Simulation summary

Crystal  Space group  Case  Theory  Remark  Result  experimental value
GaIn₃Se₃S  -  sheet, +1.5% biaxial strain in its plane  HSE06@PBE  -  IP 6.39 eV  -
Si₇C  P4̄3m, No. 215  -1.5% biaxial strain in the (001) plane  Tersoff (force field)  -  cell volume per atom 16.7 Å³/atom  -
Sb₄Se₃Te₃  -  sheet, +4.5% biaxial strain in its plane  PBEsol  -  ΔE vs. the undeformed cell 28.18 meV per atom; mean in-plane 2D stress (positive = tensile) 3.161 N/m  -
MoWN  R3m, No. 160  at 3 GPa  WC  -  average DOS within approximately ±0.2 eV of the Fermi level 0.544 states/eV per atom; average band velocity magnitude at E_F 4.079 10⁵ m/s  -
Cd₆S₃SeTe₂  P3m1, No. 156  -  PBEsol  -  lattice constant a 4.305 Å; c-axis lattice parameter 21.18 Å; mass density 5.395 g/cm^3; nearest-neighbor distance averaged over all atoms 2.590 Å  -
tungsten trioxide (WO₃)  Pm3̄m, No. 221  -0.5% uniaxial strain along [110]  r²SCAN  -  ΔE vs. the undeformed cell 0.307 meV per atom; longitudinal stress in uniaxial tension (+) or compression (−) -1.226 GPa  -
FeRuBi₂O₆  R3, No. 146  +1.6% uniaxial strain along [0001], other dimensions held  PBEsol  doubtful  ΔE vs. the undeformed cell 0.651 meV per atom; longitudinal stress in uniaxial tension (+) or compression (−) 1.554 GPa  -
lanthanum tantalate (LaTaO₄)  P2/c, No. 13  -  PBE  doubtful: the k-points may have missed a band edge, or a crossing of bands  effective mass of electrons 1.84 m0  -
Co₂Fe  P6̄m2, No. 187  at 12 GPa  LDA  -  average DOS within approximately ±0.2 eV of the Fermi level 1.534 states/eV per atom; degree of spin polarisation around E_F 6.36 %; maximum local spin moment 1.331 μ_B  -
V₂CaNa₂O₇  I4/mmm, No. 139  -  PBE+U  -  lattice constant a 3.855 Å; c-axis lattice parameter 19.15 Å  -
SnPbSeTe  R3m, No. 160  -  PBE  -  cell volume per atom 32.0 Å³/atom  -
Ga₂InAlO₆  R3, No. 146  -  PBEsol  -  cell volume per atom 10.1 Å³/atom  -
Si₂As₃PO₁₄  P1, No. 1  -  GLLB-SC  -  effective mass of electrons 0.56 m0  -
TaNaN₂  R3̄m, No. 166  +3% biaxial strain in the (0001) plane  PBEsol  -  ΔE vs. the undeformed cell 30.48 meV per atom; mean in-plane stress σ_∥ (positive = tensile) 13.21 GPa  -
HgZnTe2  P3m1  -  LDA  -  cell volume per atom 30.5 Å³/atom  -
PtFeO₃  Cmcm, No. 63  at 4 GPa  r²SCAN  -  average DOS within approximately ±0.2 eV of the Fermi level 0.514 states/eV per atom; degree of spin polarisation around E_F -99.86 %; maximum local spin moment 3.806 μ_B  -
SiGe  P63/mmc  -  r²SCAN  -  lowest zone-center optical phonon frequency (negative if imaginary) 105.3 cm-1  -
ScSnGeSbSe5  P3m1  +2% biaxial strain in the (0001) plane  r²SCAN  doubtful: it includes the strain energy of another functional's geometry  ΔE vs. the undeformed cell 14.30 meV per atom  -
CuAu-ordered Ga₂AsSb  P4̄m2, No. 115  on the lattice of Al2AsSb  HSE06  -  calculated smallest direct gap 0.381 eV  unstrained GaAs0.5Sb0.5 (alloy, F-43m): band gap 0.81 eV
Nb₂ZrHfN₄  Pmm2, No. 25  +2% biaxial strain in the (001) plane, other dimensions held  r²SCAN  -  average DOS within approximately ±0.2 eV of the Fermi level 0.431 states/eV per atom; ΔE vs. the undeformed cell 18.92 meV per atom; mean in-plane stress σ_∥ (positive = tensile) 13.20 GPa  -
BaSrZr2O6  Imm2  -  rigid-ion Morse (force field)  -  cell volume per atom 14.5 Å³/atom  -
Co₃Ru  Pm3̄m, No. 221  -  PBE  -  Debye temperature from elastic wave velocities 506.0 K  -
WTeMo₂O₁₂  I4mm, No. 107  -  PBE  -  lattice constant a 7.606 Å; c-axis lattice parameter 7.769 Å; mass density 5.137 g/cm^3; nearest-neighbor distance averaged over all atoms 1.864 Å; shortest Te–neighbor distance in the first coordination shell 1.915 Å; longest Te–neighbour distance in the first coordination sphere 1.965 Å  -
TaZrSi₂  P2₁/m, No. 11  -1.6% uniaxial strain along [001]  PBE  -  cell volume per atom 16.4 Å³/atom  -
cubic vanadium carbide  -  -1.6% biaxial strain in the (001) plane  PET-MAD-S 1.6 (machine-learned potential)  -  lowest zone-center optical phonon frequency (negative if imaginary) 517.2 cm-1  -
Sn₂SSe  R3̄m, No. 166  on the lattice of Ge2SSe  PBE  -  nearest-neighbor distance averaged over all atoms 2.749 Å; average distance from the Sn site to its 6 nearest neighbors 2.771 Å  -
Mo₂S₃Te  P3m1, No. 156  -  HSE06@PBE  -  calculated smallest direct gap 1.257 eV  -
TiBiO₃  R3m, No. 160  -  MACE-MPA-0 (machine-learned potential)  without LO-TO splitting  top zone-centre optical mode 454 cm-1  -
W₄Se₅Te₃  P3m1, No. 156  -  PBE+D3(BJ)  -  ΔH_f -0.35 eV atom⁻¹  -
MnSnO3  R3c  -4.5% biaxial strain in the (0001) plane  PBE  -  cell volume per atom 11.8 Å³/atom  unstrained MnSnO3 (R-3): volume 12.02 Å³/atom (diffraction)
Ni₅Pt₆Mn  P4/mmm, No. 123  +1% biaxial strain in the (001) plane  PBE  -  out-of-plane strain normal to (001) -1.320 %  -
AlNiZrHf  F4̄3m, No. 216  -  PBE  -  cell volume per atom 17.6 Å³/atom  -